Simulation summary

We ran RPBE on wurtzite MgO and found that its computed band gap Eg is 3.19 eV. In the lab, MgO (rocksalt, Fm-3m) shows a band gap of 7.5 eV (direct).
We ran HSE06@PBE on ordered Hf0.5Zr0.5NF (P-4m2) (ε = +3% along [110], all other strain components zero) and found that its computed band gap Eg is 4.89 eV.
When MnFe2Pd3 (P4/mmm) is calculated with SCAN, the computed band gap Eg is 0.00 eV.
When BaSrTi2O6 (Fm-3m) (+3% biaxial strain in the (001) plane, other dimensions held) is calculated with DFT (LDA), the computed band gap Eg is 1.60 eV. Experiment gives Ba0.5Sr0.5TiO3 (alloy, Pm-3m) an optical gap of 3.2 eV (film, spin-coated at 8000 rpm on Si(100), annealed 850 C, reflectance Tauc plot).
When ordered Hf0.5Zr0.5GeO4 (Amm2) is calculated with DFT (LDA), the computed band gap Eg is 1.02 eV.
We ran DFT (PBE) on Zr3GeO8 (I-42m) (+1% uniaxial strain along [100], other dimensions held) and found that its computed band gap Eg is 3.98 eV.
When ZnO (F-43m) (-0.8% uniaxial strain along [111]) is calculated with GW (G₀W₀@PBE), the computed band gap Eg is 1.67 eV. Experimentally, unstrained ZnO (zinc blende, F-43m) has a band gap of 3.27 eV.
We ran GW (G₀W₀@PBE) on ordered Ge0.125Si0.875 (P-43m) ((001) biaxial strain, ε = -1.2%) and found that its computed band gap Eg is 0.78 eV.
When PbSnO2 (P4mm) (+0.5% uniaxial strain along [110]) is calculated with HSE06@PBE, the computed band gap Eg is 1.26 eV.
We ran HSE06@PBE on MgZrO3 (Amm2) and found that its computed band gap Eg is 3.54 eV.
When Ca2BVO6 (R3) is calculated with HSE03, the computed band gap Eg is 4.10 eV.
When La2MgO4 (I4/mmm) is calculated with DFT (r2SCAN), the computed band gap Eg is 2.88 eV.
When ordered Ge2.5Si0.5N4 (I-4) is calculated with mBJ, the computed band gap Eg is 3.85 eV.
We ran DFT (PBE) on MoHfN2 (P-6m2) ((11-20) biaxial strain, ε∥ = +2.4%, ε⊥ = 0) and found that its computed band gap Eg is 0.00 eV.
When SnInLiSb2 (P-4m2) is calculated with SCAN, the computed band gap Eg is 0.00 eV.
When ordered CsSnCl1.5Br1.5 (P-4m2) is calculated with HSE06@PBE, the computed band gap Eg is 1.44 eV. Experiment gives CsSnCl1.5Br1.5 (alloy, Pm-3m) a band gap of 2.26 eV (diffuse reflectance).
When ordered CaZr0.5Hf0.5O3 (Fm-3m) is calculated with mBJ, the computed band gap Eg is 4.62 eV.
We ran AM05 on Sr2MnCoO6 (P4/mmm) and found that its computed band gap Eg is 0.00 eV.
When ordered In0.25Ga0.375Al0.375N (Pm) is calculated with DFT (PBE), the computed band gap Eg is 1.15 eV.
When willemite-II Si3N4 (I-43d) (ε = +2.4% along [001], all other strain components zero) is calculated with HSE06@PBE, the computed band gap Eg is 5.40 eV. In experiments on unstrained Si3N4 (cubic spinel, Fd-3m), the band gap is 4.8 eV (powder, soft X-ray absorption and emission spectroscopy).
When Ga4Se3S (P3m1) (-1% biaxial strain in the (0001) plane) is calculated with HSE06@PBE, the computed band gap Eg is 1.88 eV.
We ran HSEsol on SnTe2 (Fd-3m) and found that its computed band gap Eg is 0.00 eV.
When La2FeTiS6 (Fm-3m) is calculated with DFT (LDA), the computed band gap Eg is 0.00 eV.
When HgZn3S3Se (P3m1) (+3% uniaxial strain along [1-100]) is calculated with hybrid DFT (HSE06), the computed band gap Eg is 1.91 eV.
We ran HSE06@PBE on GeSi2O6 (C2) and found that its computed band gap Eg is 6.69 eV.
We ran DFT (r2SCAN) on GaIn5As6 (Cm) ((001) biaxial strain, ε = +1.2%) (remark: doubtful: the gap is so narrow that the bands may be crossed or inverted) and found that its computed band gap Eg is 0.04 eV.
When NaOH (Pbcm) (-0.75% biaxial strain in the (010) plane) is calculated with DFT (PBEsol), the computed band gap Eg is 3.43 eV.
When wurtzite InSb (P63mc) is calculated with mBJ, the computed band gap Eg is 0.31 eV. When InSb (zincblende, F-43m) is measured, the band gap is 0.17 eV (300 K).
When TiZrHfN3 (P3m1) ((0001) biaxial strain, ε = -1.5%) is calculated with vdW-DF2, the computed band gap Eg is 0.00 eV.
When MoTi2N3 (P-3m1) (at 4.5 gigapascals) is calculated with WC, the computed band gap Eg is 0.00 eV.
We ran r²SCAN+D4 on Au5Rb (P6/mmm) (+3.6% shear, axes [1-100] and [11-20]) and found that its computed band gap Eg is 0.00 eV.
We ran DFT (LDA) on SnZnS2 (P-6m2) (at 1 GPa) and found that its computed band gap Eg is 0.22 eV.